DFT results

With r2SCANh, we obtain for Mg4Sb2O [I4/mmm] a theoretical band gap of 0.99 eV.
Calculations on Pt2Nb [Immm] with HSE06 yield a theoretical band gap of 0.00 eV.
With HSE06, we obtain for Sr2As2O2Te3 [C2/m] a theoretical band gap of 0.77 eV.
Calculations on Ge4SSeTe2 [R3m] (-1.5% equibiaxial strain in (0001)) with HSE12s yield a theoretical band gap of 0.26 eV.
With HSEsol, we obtain for Au2SbAsS4 [P1] a theoretical band gap of 1.71 eV.
With LDA, we obtain for Ca3SiO5 [P-43m] a theoretical band gap of 3.30 eV.
Calculations on Co2VSi3 [P-4m2] with AM05 yield a theoretical band gap of 0.00 eV.
Calculations on PtRuO4 [Cmmm] with HISS (remark: doubtful: the run may have ended in a false, metastable or unconverged electronic or spin state) yield a theoretical band gap of 0.53 eV.
With HSE06, we obtain for Heusler GaMnCo2 (+1% equibiaxial strain in (111)) a theoretical band gap of 0.00 eV. When unstrained GaMnCo2 (L2_1 full Heusler, Fm-3m) is measured, the band gap is 0 eV (metallic, no gap).
Calculations on CuAu-I-type MnPt with HSEsol yield a theoretical band gap of 0.00 eV. Experiment gives MnPt (P4/mmm) a band gap of 0 eV (metallic, no gap).
With r2SCAN+rVV10, we obtain for GeSi5C6 [C222] (fixed SnSi5C6 cell) a theoretical band gap of 1.78 eV.
Calculations on ZnIr2Mo [P4/mmm] with r²SCAN yield a theoretical band gap of 0.00 eV.
With HSE06, we obtain for NbGaO4 [I-4] (uniaxially strained by -1% along [110]) a theoretical band gap of 6.56 eV.
With evGW0@r2SCAN, we obtain for wakefieldite (VYO4) a theoretical band gap of 5.64 eV. In experiments on it, the optical gap is 4.0 eV (absorption edge, approximate).
Calculations on ordered Sn0.125Si0.875 [Amm2] (uniaxially strained by +1.5% along [001]) with HSE06 yield a theoretical band gap of 0.67 eV.
With WC, we obtain for SbSO3F [P21/m] a theoretical band gap of 3.34 eV.
Calculations on Hf3Se4Te2 [C2/m] ((100) biaxial strain, ε∥ = -4.5%, ε⊥ = 0) with HSE06+D3(BJ) yield a theoretical band gap of 0.00 eV.
With HISS, we obtain for VPt2S5Se [P3m1] a theoretical band gap of 0.00 eV.
Calculations on Cd2HgZnTe4 [Pm] with rev-vdW-DF2 (remark: doubtful: the gap is so narrow that the bands may be crossed or inverted) yield a theoretical band gap of 0.07 eV.
Calculations on SnScBa [P4/nmm] with HISS yield a theoretical band gap of 0.00 eV.
Calculations on VZr2B4 [Immm] (fixed Ta2VB4 cell) with GGA-PBEsol yield a theoretical band gap of 0.00 eV.
Calculations on ZnRh2Zr [Fm-3m] with HSE06 yield a theoretical band gap of 0.00 eV.
With evGW0@r2SCAN, we obtain for ReAlGe [P4/nmm] (on the lattice of ReAlSi) a theoretical band gap of 0.30 eV.
Calculations on TaNb3Ni2 [Amm2] (-0.8% biaxial strain in the (100) plane) with HISS yield a theoretical band gap of 0.00 eV.